In4PbBi3 (I4/mcm) was studied in r2SCAN+rVV10, where its volume equals 29.1 Å3/atom.
strontium metavanadate (Pnma) was studied in DFT (r2SCAN), where its volume equals 12.5 Å3/atom. Experiment gives SrV2O6 (Pnma) a volume of 12.49 Å³/atom (diffraction).
Within DFT (r2SCAN), Na2BeSiO4 (P2_1/c) is found to have a volume of 10.7 Å3/atom. Experimentally, Na2BeSiO4 (Pca21) has a volume of 10.51 Å³/atom (diffraction).
Within hybrid DFT (HSE06), LuZn3N3 (P6_3/mmc) is found to have a volume of 12.1 Å3/atom.
Within DFT (r2SCAN), SrCeSi4 (I-4m2) is found to have a volume of 21.8 Å3/atom.
Within DFT (r2SCAN), AuCd3 (P6_3cm) is found to have a volume of 20.8 Å3/atom. Experimentally, it has a volume of 20.38 Å³/atom (diffraction).
MnScGaS4 (Pnma) was studied in DFT (r2SCAN), where its volume equals 20.6 Å3/atom.
chromium tantalate (I4_1md) was studied in DFT (r2SCAN), where its volume equals 10.9 Å3/atom.
Within r2SCAN+rVV10, Sr6Y2Al4O15 (C2) is found to have a volume of 14.2 Å3/atom.
Li4CoTeO6 (C2) was studied in DFT (r2SCAN), where its volume equals 9.2 Å3/atom.
Rb3Mo2Br9 (P63/mmc) was studied in r2SCAN+U+rVV10, where its volume equals 31.9 Å3/atom. As measured, it has a volume of 31.38 Å³/atom (diffraction).
Within r2SCAN+rVV10, CaGeSe2 (R-3m) is found to have a volume of 24.2 Å3/atom.
Zn2SiTe4 (I-4) was studied in DFT (r2SCAN), where its volume equals 29.7 Å3/atom.
Within DFT (r2SCAN), Y2MgN (Cmcm) (without spin polarization) is found to have a volume of 21.2 Å3/atom.
barium superoxide (P-1) was studied in PBE0, where its volume equals 17.8 Å3/atom.
Within hybrid DFT (HSE06), Ca2Y2O5 (Cmce) is found to have a volume of 12.9 Å3/atom.